Computed values

With PBEsol, we obtain for γ-TiCu [P4/nmm] (at 15 GPa) a volume of 12.7 Å³/atom. In experiments on TiCu (P4/nmm) at ambient pressure, the volume is 14.22 Å³/atom (diffraction). Calculations on Fe2Ni [I4/mmm] (started as I4/mmm) with MACE-MPA-0 (machine-learned potential) yield a volume of 11.6 Å³/atom. With r²SCAN, we obtain for trigonal ZrGeSi2O8 [No. 143] (at p = 8 GPa) a volume of 15.6 Å³/atom. Calculations on tetragonal BaPbZr2O6 [No. 123] with MACE-MPA-0 (machine-learned potential) yield a volume of 15.2 Å³/atom. Calculations on sulvanite-type Cu3NbS4 with PET-MAD-S 1.6 (machine-learned potential) yield a volume of 20.8 Å³/atom. Experiment gives it a volume of 20.80 Å³/atom (294 K, diffraction). With PET-OMat-S (machine-learned potential), we obtain for Sc2V2PtCu [P4/mmm] a volume of 16.7 Å³/atom. With LDA, we obtain for rhombohedral GeSe [R3m] a volume of 21.4 Å³/atom. Experimentally, GeSe (Pnma) has a volume of 22.91 Å³/atom (diffraction). Calculations on monoclinic Al2Ga6Te3Se3S2 [No. 6] (at p = 6 GPa) with PBE+D3(BJ) yield a volume of 22.7 Å³/atom. Calculations on InGaAs2 [P3m1] with PBEsol yield a volume of 25.4 Å³/atom. With GFN1-xTB (tight binding), we obtain for rhombohedral Ti3V2N5 [No. 166] (at p = 10 GPa) a volume of 8.0 Å³/atom. With PBE+D3(BJ), we obtain for hexagonal BP [No. 194] a volume of 15.4 Å³/atom. As measured, BP (F-43m) has a volume of 11.68 Å³/atom (diffraction). With LAK, we obtain for LaB6 [Pm-3m] a volume of 10.4 Å³/atom. Experimentally, it has a volume of 10.26 Å³/atom (diffraction). With SevenNet-0 (machine-learned potential), we obtain for cubic Na3InF6 [No. 225] a volume of 15.7 Å³/atom. With PBEsol, we obtain for orthorhombic HfZrO4 [No. 59] (-1% isotropic strain within the (001) plane) a volume of 10.8 Å³/atom. Calculations on rock-salt FeO (uniaxial [111] strain of +1.5%) with PBE yield a volume of 10.0 Å³/atom. Experiment gives unstrained FeO (Fm-3m) a volume of 10.12 Å³/atom (298 K, diffraction). Calculations on rhombohedral Pt3Pb2TeS [No. 160] (+0.75% isotropic strain within the (0001) plane) with PBE yield a volume of 24.0 Å³/atom. Calculations on monoclinic GeO2 [No. 15] with optB88-vdW yield a volume of 15.0 Å³/atom. Experiment gives GeO2 (P42/mnm) a volume of 9.21 Å³/atom (diffraction). With r²SCAN, we obtain for B4 MgO a volume of 11.8 Å³/atom. In the lab, MgO (Fm-3m) shows a volume of 9.34 Å³/atom (diffraction). Calculations on orthorhombic Fe4InAlB4 [No. 65] with PET-OMat-S (machine-learned potential) (remark: not the ground state) yield a volume of 9.8 Å³/atom. Calculations on TiMoN2 [P-3m1] with PBEsol yield a volume of 9.6 Å³/atom. Calculations on rhombohedral BaAl2PbO6 [No. 155] (at p = 12 GPa) with PBE yield a volume of 10.9 Å³/atom. Calculations on cubic Ge3N4 [No. 220] (-0.75% isotropic strain within the (111) plane) with PBEsol yield a volume of 11.1 Å³/atom. With PBE, we obtain for MgCd2ZnS4 [P3m1] a volume of 24.1 Å³/atom. With rigid-ion Morse (force field), we obtain for orthorhombic BaCaTi2O6 [No. 25] (remark: doubtful) a volume of 12.1 Å³/atom.